First-principles data

With DFT-PBEsol, we obtain for NbO₅W (I4mm) (at 4.5 GPa) a volume of 17.7 Å³/atom.
Calculations on Ge₂Ir₃PtSi₂ (Amm2) with DFT-PBEsol yield a volume of 14.5 Å³/atom.
Calculations on As₂LiO₇V (P2₁) with PBE+U yield a volume of 13.7 Å³/atom.
Calculations on MgS₃Zn₂ (Cc) with DFT (LDA) yield a volume of 19.7 Å³/atom.
Calculations on CuGeIn₂O₆ (P6̄m2) (-1.2% biaxial strain in the (0001) plane) with DFT (r2SCAN) yield a volume of 11.6 Å³/atom.
Calculations on STeW (R3m) with rev-vdW-DF2 yield a volume of 21.7 Å³/atom.
With MACE-MPA-0 (machine-learned potential), we obtain for C₂Hf₅N₃ (R3̄m) a volume of 11.9 Å³/atom.
With DFT-PBEsol, we obtain for Pb2WReO6 (Fm-3m) a volume of 12.6 Å³/atom.
With PBE+D3(BJ), we obtain for GeSiO4 (P1) (C2 order with 75% unlike pairs) a volume of 15.2 Å³/atom.
With DFT-PBEsol, we obtain for HfO₆Zr₂ (P3̄m1) a volume of 10.7 Å³/atom.
Calculations on zinc-blende cadmium selenide (F4̄3m) (-1% biaxial strain in the (001) plane) with MACE-MPA-0 (machine-learned potential) yield a volume of 30.1 Å³/atom. In experiments on unstrained CdSe (P63mc), the volume is 28.05 Å³/atom (diffraction).
Calculations on Cu₃Ni₃Sn₂ (Amm2) with vdW-DF-cx yield a volume of 13.2 Å³/atom.
Calculations on Cu₄LaPd (R3m) (at 3 GPa) with DFT-PBEsol yield a volume of 15.2 Å³/atom.
Calculations on InVC2 (P3m1) (P3m1 order with 10% unlike pairs) with DFT-PBE yield a volume of 13.8 Å³/atom.
Calculations on N₃Sc₂Y (Immm) with WC yield a volume of 12.2 Å³/atom.
With DFT-PBE, we obtain for MgO₆Zn₅ (P3m1) (-0.8% biaxial strain in the (10-10) plane) a volume of 12.3 Å³/atom.